With optB88-vdW, we obtain for orthorhombic ZnSiN2 (+1.5% strain along [100], no Poisson relaxation) a reciprocal of the direction-averaged inverse hole effective mass of 1.171 mₑ, an E_strain of 2.425 meV per atom and a uniaxial tensile stress (negative in compression) of 5.223 GPa.
Calculations on orthorhombic Pb2ScKO6 [Amm2] (at p = 10 GPa) with DFT (PBEsol) yield a DOS within ~0.2 eV of EF of 0.018 states/eV per atom.
Calculations on D022 Al3Ta [I4/mmm] with DFT (r2SCAN) yield an atomic volume of 15.6 Å³/atom. When Al3Ta (I4/mmm) is measured, the volume is 15.75 Å³/atom (293 K, diffraction).
Calculations on monoclinic Bi2In3Ag3 [Pm] (at p = 1.5 GPa) with PET-MAD-S 1.6 (machine-learned potential) (remark: doubtful: it relaxed to a cell whose proportions differ from the given one's by over 8%) yield an atomic volume of 23.8 Å³/atom.
With DFT (PBEsol), we obtain for BaCuRuAs2 [I-4m2] (+1% uniaxial strain along [001]) a DOS within ~0.2 eV of EF of 0.738 states/eV per atom.
Calculations on rhombohedral AlGaSb2 [R3m] ((0001) in-plane biaxial strain of +0.5%) with PBE+D3 yield an E_strain of 0.501 meV per atom and a mean biaxial stress (tension positive) of 0.550 GPa.
With DFT (PBE), we obtain for rhombohedral TiIrSi4 [R-3m] (at p = 2 GPa) a DOS within ~0.2 eV of EF of 0.368 states/eV per atom.
With SevenNet-l3i5 (machine-learned potential), we obtain for cubic AlNiCu2 [Fm-3m] an atomic volume of 12.0 Å³/atom.
Calculations on BaMo6S8 [R-3] (+0.8% biaxial strain in the (0001) plane) with DFT (PBEsol) yield an out-of-plane strain normal to (0001) of -0.272 %.
With PBE+D3(BJ), we obtain for trigonal Nb2HfSnS8 [P3m1] an atomic volume of 20.2 Å³/atom.
Calculations on SnMoSeTe3 [P3m1] with DFT-LDA (remark: doubtful: it includes the strain energy of another functional's geometry) yield a heat of formation of -0.12 eV atom⁻¹.
Calculations on monoclinic Cd2SnMgO4 [C2/m] (at p = 12 GPa) with DFT (r2SCAN) yield an atomic volume of 12.0 Å³/atom.